* MoNi (No. 51), +6.75% shear deformation between [001] and [100]: HSE06 (remark: without LO-TO splitting) highest-frequency Γ mode without LO–TO splitting 277 cm⁻¹
* L12 Fe3Pt (Pm-3m), +2.4% biaxial strain in the (110) plane: HSE06 (remark: without LO-TO splitting) highest-frequency Γ mode without LO–TO splitting 277 cm⁻¹
* CsCl-type cesium iodide (No. 221), pressure: 1 GPa: PET-OMAD-S (machine-learned potential) (remark: without LO-TO splitting) highest-frequency Γ mode without LO–TO splitting 67 cm⁻¹ [experiment: CsI (Pm-3m) at ambient pressure: highest zone-centre phonon = 63.71 cm⁻¹ (measured phonon dispersion)]
* Cs2Na3LiSbAs (No. 6): PET-OMat-S (machine-learned potential) (remark: without LO-TO splitting) highest-frequency Γ mode without LO–TO splitting 261 cm⁻¹
* TiPt6Pd (No. 123), +2% biaxial strain parallel to (001), zero out-of-plane strain: EAM (force field) (remark: without LO-TO splitting) highest-frequency Γ mode without LO–TO splitting 224 cm⁻¹
* Zr3NbN2 (Amm2): PET-MAD-S 1.6 (machine-learned potential) (remark: without LO-TO splitting) highest-frequency Γ mode without LO–TO splitting 545 cm⁻¹
* B2NP (No. 122), pressure: 6 GPa: r²SCAN (remark: without LO-TO splitting) highest-frequency Γ mode without LO–TO splitting 953 cm⁻¹
* InAlO2 (Cm): r2SCAN+rVV10 (remark: without LO-TO splitting) highest-frequency Γ mode without LO–TO splitting 881 cm⁻¹
* CaAs2O6 (No. 12): PET-MAD-S 1.6 (machine-learned potential) (remark: without LO-TO splitting) highest-frequency Γ mode without LO–TO splitting 984 cm⁻¹
* B2Cl3I3 (P-6), at 0.5 GPa: r2SCAN+D3(BJ) (remark: without LO-TO splitting) highest-frequency Γ mode without LO–TO splitting 926 cm⁻¹
* NaCu3TiS4 (No. 215): PET-OMat-S (machine-learned potential) (remark: without LO-TO splitting) highest-frequency Γ mode without LO–TO splitting 454 cm⁻¹
* Al2BAs3 (No. 156), uniaxial strain ε = +0.5% along [0001]: GGA-PBEsol (remark: without LO-TO splitting) highest-frequency Γ mode without LO–TO splitting 624 cm⁻¹
* MgZn7S6Se2 (No. 156): PET-OMAD-S (machine-learned potential) (remark: without LO-TO splitting) highest-frequency Γ mode without LO–TO splitting 398 cm⁻¹
* NiAs-type magnesium selenide: GGA-PBEsol (remark: without LO-TO splitting) highest-frequency Γ mode without LO–TO splitting 370 cm⁻¹
* CuBC4N4 (P-43m), -4.5% uniaxial strain along [001]: HSEsol (remark: without LO-TO splitting) highest-frequency Γ mode without LO–TO splitting 2381 cm⁻¹
* Ge2PtS6 (No. 12): rVV10 (remark: without LO-TO splitting) highest-frequency Γ mode without LO–TO splitting 338 cm⁻¹
* CaMgAsI (R-3m): PET-OMat-S+D3(BJ) (machine-learned potential) (remark: without LO-TO splitting) highest-frequency Γ mode without LO–TO splitting 293 cm⁻¹
* InGa4N2As3 (No. 160), pressure: 1.5 GPa: PET-OMAD-S (machine-learned potential) (remark: without LO-TO splitting) highest-frequency Γ mode without LO–TO splitting 600 cm⁻¹
* LaRh2B2C (I4/mmm): HSE06 (remark: without LO-TO splitting) highest-frequency Γ mode without LO–TO splitting 1234 cm⁻¹
* Hf4RhIn (No. 123): r²SCAN (remark: without LO-TO splitting) highest-frequency Γ mode without LO–TO splitting 170 cm⁻¹
* TiSnSe4 (No. 17): r²SCAN (remark: without LO-TO splitting) highest-frequency Γ mode without LO–TO splitting 354 cm⁻¹
* BaSrPtGa (No. 160), pressure: 2 GPa: HSE03 (remark: without LO-TO splitting) highest-frequency Γ mode without LO–TO splitting 189 cm⁻¹
* CuAu-ordered copper indium sulfide (No. 115), (110)-plane biaxial strain: -1.5%: LDA (remark: without LO-TO splitting) highest-frequency Γ mode without LO–TO splitting 321 cm⁻¹ [experiment: unstrained CuInS2 (I-42d): highest zone-centre phonon = 328 cm⁻¹ (infrared spectroscopy)]
* SrCa2As2 (No. 164), +2.4% biaxial strain parallel to (0001), zero out-of-plane strain: GGA-PBEsol (remark: without LO-TO splitting) highest-frequency Γ mode without LO–TO splitting 198 cm⁻¹